## LaCoNi4 (Cmmm), (110) surface
r2SCAN results
adsorption energy of H by r2SCAN: -1.036 eV

## titanium cobalt germanide Ti4Co4Ge7 (I4/mmm, no. 139)
r2SCAN results
shear modulus: 103 GPa
Young's modulus: 258 GPa

## copper cadmium fluoride CuCdF4 (I4/mcm, no. 140)
r2SCAN results
elongation of the equilibrium shape: 1.4
flatness of the equilibrium shape: 1
share of the equilibrium shape on its main form of face: 46 %
mean surface energy of the equilibrium shape: 0.62 J/m²
formation energy of a 5 nm particle: -2.114 eV per atom
sphericity of the equilibrium shape: 0.91

## Ca-Mg-Cu compound CaMg3Cu (Pnma, no. 62), (101) face
r2SCAN results
surface energy: 0.7 J/m2

## RuPS (P2_1/c, no. 14)
r2SCAN results
volume: 15 Å³/atom

## cesium praseodymium zinc telluride CsPrZnTe3 (Cmcm, no. 63)
r2SCAN+rVV10 results
bulk modulus: 21 GPa

## sodium vanadium oxide NaV2O4 (Pmmn, no. 59), (010) face, on: cation
r2SCAN+U results
adsorption energy of NH3 on a metal or metalloid ion: -0.82 eV

## chalcopyrite zinc germanium diarsenide
HSE06 results
calculated least direct gap: 1.02 eV
calculated band gap with spin-orbit coupling: 0.93 eV
expt.: band gap 1.16 eV (thermal gap, extrapolated to 0 K, conductivity), band gap 1.15 eV

## tantalum niobium oxide TaNbO4 (I4_1, no. 80), (100) face
r2SCAN results
work function: 4.0 eV

## CsAg3Te2 (C2/m), (001) surface
r2SCAN+rVV10 results
ionization potential: 2.4 eV

## Ca-Pt-Al compound Ca2Pt4Al3 (Cmce, no. 64), (150) face
r2SCAN results
surface energy: 1.3 J/m2

## ZrTi3 (P63/mmc), (21-31) surface
PBEsol results
work function: 3.7 eV

## Hg7Cd4 (P-6m2)
r2SCAN results
volume: 24 Å³/atom

## Sr8Ta15PO48 (P1, no. 1), (010) face
r2SCAN results
surface energy: 1.2 J/m2

## copper zinc gallium telluride CuZn2GaTe4 (I-42m, no. 121)
the study of doping limits (r2SCAN, against HSE06's band edges) results
n-type doping limit below the conduction-band bottom: 0.825 eV
p-type doping limit above the valence-band top: 0.07 eV

## MgCr2F12 (P-1)
r2SCAN+rVV10 results
bulk modulus: 26 GPa

## mercury cadmium sulfide HgCdS2 (P-4m2, no. 115)
r2SCAN+rVV10 results
binding energy of a hydrogen-like donor: 5.0 meV
orbital radius of a hydrogen-like donor: 96.6 Å
static permittivity that screens a point charge: 14.9

## SnNbO4 (Cm)
evGW0 results
calculated band gap: 2.6 eV

## lutetium ruthenium telluride Lu7Ru2Te2 (Imm2, no. 44), (031) face
r2SCAN results
surface energy: 0.9 J/m2

## Ag2MoBr6 (R-3)
r2SCAN+rVV10 results
volume: 27 Å³/atom

## strontium neodymium aluminum oxide SrNd2Al2O7 (I4/mmm, no. 139)
r2SCAN results
formation energy: -3.5 eV/atom

## barium copper arsenide BaCu4As2 (R-3m, no. 166)
PBEsol results
magnetic moment: 0.0 μB/atom

## magnesium niobium vanadium oxide Mg2Nb2VO8 (C2/c, no. 15)
HSE06 results
calculated band gap: 1.8 eV

## potassium metathioborate (R-3c, no. 167)
r2SCAN results
volume: 25 Å³/atom
expt.: volume 24.41 Å³/atom (diffraction)